DFT results

formula & symmetry & system & observed & method & remark & result \\
\hline
Bi2ScAlO6 & R3 & - & - & PBEsol & - & birefringence (extraordinary less ordinary index) -0.072 \\
Ca1 In2 O6 Ti1 & R3 & - & - & HSE06+BSE & - & energy of the lowest bright exciton 3.968 eV; refractive index at 589 nm with excitons 2.268 \\
As3 Bi1 Cd2 Ge2 & C2 & - & - & r2SCAN & - & density 6.093 g/cm³; mean distance to the nearest neighbour 2.535 Å; lattice constant a 13.07 Å; lattice constant b 6.071 Å; lattice constant c 6.204 Å; β of the conventional cell 117.2 ° \\
Al3 Bi1 P1 Sb1 & P3m1 & - & - & N12 & - & calculated band gap 0.0 eV \\
Cd4 Mg1 Se4 Te1 & Imm2 & - & - & LDA & - & mean electron mass 0.06 electron masses \\
Hf2 N4 V1 Zr1 & P4mm & in the Hf$_{2}$ZrTiN$_{4}$ lattice & - & HISS & - & net moment 0.3 μB per atom \\
Bi1 In1 O6 Sb1 Sc1 & R3 & at a pressure of 8 GPa & - & r2SCAN & - & change in volume -11.79 % \\
Hf1 N6 Nb2 Ti3 & P312 & - & - & r2SCAN-L & - & energy of formation -1.4 eV per atom \\
K2YBiTe4 & P2/m & - & - & PBEsol & doubtful & mean electron mass 0.21 electron masses \\
tetragonal LaVO$_{4}$ & I4$_{1}$/amd & +3% uniaxial strain parallel to [001] & LaVO4 (P21/c): optical gap = 3.4 eV (roughly, from a Tauc plot that assumes an indirect gap, at room temperature, by diffuse reflectance, on a polycrystal) & PBEsol+U & - & calculated band gap 3.0 eV \\
ordered Cd$_{0.2}$Mg$_{0.8}$O & I$\bar{4}$m2 & [001], [100] shear strain component = +2.25% & - & DD-r2SCANH & - & calculated band gap 4.9 eV \\
ordered Cd$_{0.8}$Zn$_{0.2}$Te & I$\bar{4}$m2 & - & - & HSE06 & - & lowest optical phonon at the zone centre (negative if imaginary) 31.59 cm⁻¹ \\
Cd2 Mg1 Se2 Te1 & Cmc2$_{1}$ & in the MgZn$_{2}$Se$_{2}$Te lattice & - & PBEsol0 & - & calculated band gap 2.3 eV \\
ordered GeSe$_{0.75}$Te$_{0.25}$ & Cmmm & - & - & r2SCAN & - & density 5.840 g/cm³; mean distance to the nearest neighbour 2.826 Å; lattice constant a 8.068 Å; lattice constant b 11.43 Å; lattice constant c 4.040 Å; mean distance from the Ge site to its 6 nearest neighbours 2.856 Å \\
C4 Mo1 Nb7 & P3m1 & - & - & PBEsol & - & longitudinal speed of sound in a polycrystal 6.830 km/s; transverse speed of sound in a polycrystal 3.587 km/s; elastic Debye temperature 500.3 K \\
Be2 Mg1 S4 Zn1 & P$\bar{4}$2m & +2% (001) biaxial strain & - & HSE06 & - & volume 18 Å³ per atom \\
Pb1 Si1 Sn1 & P3m1 & - & - & HSE06 & - & elastic constant C33 85.88 GPa; elastic constant C44 22.58 GPa; Poisson's ratio (Hill average) 0.275; longitudinal speed of sound in a polycrystal 3.545 km/s; transverse speed of sound in a polycrystal 1.975 km/s; elastic Debye temperature 207.5 K \\
La1 O8 Si2 Ta1 & I$\bar{4}$m2 & - & - & GW (G0W0 from r2SCAN) & - & calculated band gap 4.9 eV \\
hawleyite (CdS) & - & [110], [001] shear strain component = +1.5% & unstrained CdS (sphalerite, F-43m): band gap = 2.42 eV (298 K) & r2SCAN & - & calculated band gap 1.5 eV \\
Cd2 Mg4 Se5 Te1 & P1 & - & - & PBEsol & - & static permittivity 8 \\
Pt1 Te1 Y2 & R$\bar{3}$m & - & - & r2SCAN & - & resistivity times mean free path, ρλ (in the basal plane) 28.75 10⁻¹⁶ Ω m²; resistivity times mean free path, ρλ (along c) 18.86 10⁻¹⁶ Ω m² \\
Te1 Zr2 & P$\bar{3}$m1 & - & - & HSE06 & - & density of states within about 0.2 eV of the Fermi level 0.292 states/eV per atom; mean Fermi velocity 2.219 10⁵ m/s \\
zinc-blende GaAs & F-43m & - & band gap = 1.42 eV (cubic, direct) & HSE06 & - & calculated band gap 1.4 eV \\
Cd1 Hg1 Mg2 Te4 & I$\bar{4}$ & - & - & PBEsol+D3 & - & lowest optical phonon at the zone centre (negative if imaginary) 25.04 cm⁻¹ \\
AuAlS2 & C2/c & - & - & PBEsol+D3 & - & calculated band gap 1.4 eV \\
Sc3Zr & I4/mmm & - & - & HSE06 & - & volume 24 Å³ per atom \\
Ag2 Ni3 Zn1 & P4/mmm & - & - & HSE06 & doubtful: it relaxed to a cell whose proportions differ from the given one's by over 8% & bulk modulus 136 GPa \\
Ga1 In2 N5 Y2 & R$\bar{3}$m & -2.25% (10$\bar{1}$0) biaxial strain & - & PBEsol & without LO-TO splitting & top optical phonon 597 cm⁻¹ \\
Cd3PbSeTe3 & R3m & - & - & vdW-DF2 & - & hole mass (harmonic mean over directions) 0.589 m_e \\
rhombohedral MoS$_{2}$ & - & [1$\bar{1}$00], [0001] shear strain component = +2.4% & - & HSE06+D3 & - & lowest optical phonon at the zone centre (negative if imaginary) 300.7 cm⁻¹ \\
Ni3 Si1 Zn3 & R$\bar{3}$m & - & - & PBEsol & without LO-TO splitting & top optical phonon 317 cm⁻¹ \\
Co4 Nb1 Ni1 & F$\bar{4}$3m & - & - & WC & - & net moment 0.6 μB per atom \\